DFT results

formula  space group  system  theory  remark  result  lab value
Ga2PSb(110) surface  Pmn21, No. 31  10.7 Å slab  DFT-PBE  -  surface energy 0.37 J/m2  -
TiTaC2(110) surface  P4/mmm, No. 123  13.3 Å slab  DFT (LDA)  doubtful: it includes the strain energy of another functional's geometry  surface energy 2.00 J/m2  -
Mg3ZnS4(11-20) surface  R-3m, No. 166  3.6 Å slab  DFT-PBEsol  -  ionization potential 6.33 eV  -
Bi2O2Te  I4/mmm  -  DFT (LDA)  -  lattice constant a 3.942 Å; lattice constant c 12.52 Å; density 9.862 g/cm³; mean distance to the nearest neighbour 2.532 Å; shortest distance between two atoms 2.321 Å  a = 3.98, c = 12.7 Å (tetragonal layered)
TiAl(11-20) surface  P-6m2, No. 187  8.5 Å slab  DFT (LDA)  -  work function 3.62 eV  -
MgZnO2  R-3m, No. 166  In replacing Zn (In_Zn), biaxial ε∥ = +1% in (0001) ({111} in cubic indices), 1/7 substitution  DFT-PBE  -  substitution energy 1.74 eV  -
Mo4S3Se3Te2  Pm, No. 6  neutral Te vacancy defect (Vac_Te) (site 1 of 2), 24 atoms per supercell, pure elements as reference  PBE+D3(BJ)  -  formation energy 2.14 eV  -
SnSiO4(100) surface  I-4, No. 82  8.0 Å slab  r2SCAN+D3(BJ)  -  ionization potential 8.82 eV  -
3R-AgNiO2  R-3m  neutral O vacancy, 28-atom cell  DFT-PBE  -  density of states within about 0.4 eV of the Fermi level 0.424 states/eV per atom; spin polarisation near the Fermi level 39.56 %; net spin moment of the cell 6.316 μB; largest spin moment on one atom 0.833 μB  -
HfZrO4  P-4m2, No. 115  N replacing O (N_O) (next to 2 Zr), site fraction 1/16  DFT-PBE  -  lattice constant a 3.630 Å; lattice constant c 5.224 Å; mean distance from the doped site to its 2 nearest neighbours 2.090 Å; change in volume per atom 0.728 %  -
AgAl(11-20) surface  P-6m2, No. 187  8.8 Å slab  DFT-PBEsol  -  surface energy 1.09 J/m2  -
SnGeSe2  P21/m  sheet, 1 layer  rev-vdW-DF2  -  mean distance to the nearest neighbour 2.625 Å; height between the outermost atoms 2.702 Å; lattice constant a 4.095 Å; lattice constant b 4.377 Å  -
Bi2InSbS2Te4  -  neutral Bi-on-S antisite defect (Bi_S) (next to 3 Bi, 2 In and 1 Sb) in a sheet, supercell of 20 atoms  PBEsol0  doubtful  work function 5.24 eV  -
NiAs-type SnCu  -  -  PET-OMAD-S (machine-learned potential)  -  volume 18.2 Å³/atom  volume = 19.33 Å³/atom (diffraction)
vacancy-ordered double perovskite Rb2TiCl6(111) surface  -  5.9 Å slab  DFT-PBE  -  computed smallest direct gap 2.303 eV  -
zinc blende InSb  F-43m, No. 216  -  DFT-r2SCAN  -  volume 35.2 Å³/atom  volume = 33.98 Å³/atom (diffraction)
Mn3InC  Pm-3m, No. 221  -  PET-OMat-S (machine-learned potential)  -  shear modulus (Hill average) 58.76 GPa; Young's modulus (Hill average) 149.9 GPa; elastic constant C11 199.2 GPa; elastic constant C12 67.74 GPa; elastic constant C44 54.53 GPa; Poisson's ratio (Hill average) 0.276  -
ferroelectric orthorhombic HfO2(100) surface  -  5.2 Å slab  DFT-r2SCAN  -  electron affinity 3.12 eV  HfO2 (phase not stated): electron affinity = 2.7 eV
PbSiN2  P3m1, No. 156  nanosheet, 2-layer-thick film  PBE+D3(BJ)  -  cleavage energy 0.57 J/m2  -
LaCu2InO4  C2/m, No. 12  ε_biaxial = +2%, strain plane (001) in the ordered-cell basis  DFT-PBE  -  lattice constant a 11.92 Å; lattice constant b 3.716 Å; lattice constant c 6.145 Å  -
Ta2Mo2CN  I-4m2, No. 119  -  DFT-PBE  -  density of states within about 0.2 eV of the Fermi level 0.454 states/eV per atom  -
SnGeO4  Cmmm  -  DFT-PBEsol  -  bulk modulus 184 GPa  -
Sc2TaNbO8  P2, No. 3  -  DFT-PBE  -  transverse speed of sound in a polycrystal 3.462 km/s; elastic Debye temperature 505.2 K  -
In2Ga3AlAs6  Cm, No. 8  -  DFT-PBEsol  -  formation energy -0.27 eV/atom  -
CdHgTe2  R3m  Li substituting for Hg, 1 in 7  DFT-PBE  doubtful  substitution energy -0.79 eV  -
ThB12(001) surface  Fm-3m, No. 225  7.6 Å slab  rVV10  doubtful: it includes the strain energy of another functional's geometry  surface energy 3.68 J/m2  -
Ga3Al2P4As  Cm  (010) surface, 3.9 Å film  WC  -  computed smallest direct gap 2.050 eV  -
HfVS4  C2/m, No. 12  nanosheet, layer count 1  DFT-PBE  doubtful: the k-mesh, or the interpolation on it, may be too coarse  density of states within about 0.2 eV of the Fermi level 0.461 states/eV per atom  -
W3MoSe4S4  Pm, No. 6  -  LDA+SOC  doubtful: it includes the strain energy of another functional's geometry  formation energy -0.81 eV/atom  -
Ga5P2As3(11-20) surface  R3m, No. 160  4.0 Å slab  DFT (LDA)  doubtful: it includes the strain energy of another functional's geometry  surface energy 0.68 J/m2  -
Si2GeSn  P3m1, No. 156  Mg replacing Sn (Mg_Sn), 11.1% Mg doping  DFT-PBE  -  density of states within about 0.4 eV of the Fermi level 0.129 states/eV per atom  -
wurtzite MgO  -  neutral Mg vacancy defect (Vac_Mg), 36-atom cell, Mg-rich growth conditions  PBE+D3(BJ)  doubtful: it includes the strain energy of another functional's geometry  formation energy 9.21 eV  -